r²SCAN run on InO3Sc (space group R3c, no. 161) finished: average volume per atom = 12.2 Å^3/atom
GFN1-xTB (tight binding) run on Ga4O8Sn (space group C2/m, no. 12), biaxially strained by +4.5% in the (100) plane finished: average volume per atom = 12.1 Å^3/atom
r²SCAN run on SiO2 (space group P6222) (remark: doubtful) finished: average volume per atom = 13.7 Å^3/atom [experimental value: volume = 13.23 Å³/atom (diffraction)]
PBEsol run on K2Ni3O8Sb (space group R-3m, no. 166) finished: average volume per atom = 12.6 Å^3/atom